Calculated properties

Within vdW-DF-cx, 1T-TiTe2 in P-3m1 is found to have a theoretical VBM–CBM gap of 0.00 eV. Measurements on it find a band gap of 0 eV (metallic, no gap).
Within Meep, on r2SCAN, BaMg4Si2 in Cmmm is found to have an extinction ratio of the wire-grid polariser at a wavelength of 193 nm of 3.7 dB and a pass-axis transmittance of the wire grid at 193 nm of 22 %.
Within HSE06 hybrid DFT, Cd2ZnS3 in Cmc2_1 is found to have a total magnetic moment per atom of 0.00 Bohr magnetons per atom.
Within phonons at Γ and the response to a field (r2SCAN+rVV10), Ba3TaAs3O in Pnma is found to have a total (electronic + ionic) dielectric constant passed to AMSET of 13.3 and an effective energy of the polar optical phonons of 20 meV.